- ordered Pb4Se2.5S0.5 [C2/m]: PBEsol atomic volume 28.3 Å³/atom
- BiSb3Te6 [Imm2]: SevenNet-l3i5 (machine-learned potential) atomic volume 33.1 Å³/atom
- Zn2SnGeAs4 [I-4]: r²SCAN atomic volume 23.9 Å³/atom
- KPbBi [P6_3mc]: r²SCAN atomic volume 40.1 Å³/atom
- Pb3O4 [Pbam]: r²SCAN atomic volume 17.0 Å³/atom; vs observed: Pb3O4 (P42/mbc): volume 18.20 Å³/atom (293 K, diffraction)
- CsRbCaH4 [Cmcm]: HSE06 atomic volume 22.5 Å³/atom
- W3PN2 [R32]: PET-MAD-S 1.6 (machine-learned potential) atomic volume 12.0 Å³/atom
- TaFe [Pm-3m]: PBEsol atomic volume 13.9 Å³/atom
- RbNaTlBi [R3m]: PBEsol atomic volume 37.8 Å³/atom
- Ti2VIr [Fm-3m]: MACE-MPA-0 (machine-learned potential) atomic volume 14.6 Å³/atom
- YNiGe2 [Cmcm]: PBEsol atomic volume 17.2 Å³/atom
- TiPd4Ni3Ge4 [P-42m]: PBEsol atomic volume 14.0 Å³/atom